Computed values

At the WC level, diamond-cubic germanium in Fd-3m shows a mean atomic volume of 23 Å³ per atom. As measured, it has a volume of 22.64 Å³/atom (298 K, diffraction).
At the SevenNet-0+D3(BJ) (machine-learned potential) level, hafnium nitride iodide (HfNI) in R-3m shows a mean atomic volume of 20 Å³ per atom.
According to PBE+D3(BJ), BiIn2SbTe6 in Cm has a mean atomic volume of 31 Å³ per atom.
At the PBE level, Pt1 Si2 Zr1 in Pmn21 shows a mean atomic volume of 16 Å³ per atom.
According to PET-OMat-S (machine-learned potential), ordered AlP0.5Sb0.5 in R3m has a mean atomic volume of 25 Å³ per atom.
According to PBE, caesium oxide (Cs2O) in R-3m has a mean atomic volume of 40 Å³ per atom. As measured, it has a volume of 33.10 Å³/atom (diffraction).
According to LDA, Bi2 S1 Se2 in R-3m has a mean atomic volume of 26 Å³ per atom.
At the PBE+D3(BJ) level, rhombohedral K2Sn2O3 in R-3m shows a mean atomic volume of 21 Å³ per atom. Measurements on it find a volume of 21.28 Å³/atom (diffraction).
At the r2SCAN level, Cd1 K4 P2 in R-3m shows a mean atomic volume of 36 Å³ per atom.
According to r2SCAN, Mg1 O6 Ta1 V1 in Amm2 has a mean atomic volume of 16 Å³ per atom.
At the SevenNet-l3i5 (machine-learned potential) level, Ga1 In1 N4 O2 P2 in P1 shows a mean atomic volume of 13 Å³ per atom.
According to PBE, nickel sesquioxide (Ni2O3) in R-3c has a mean atomic volume of 9 Å³ per atom.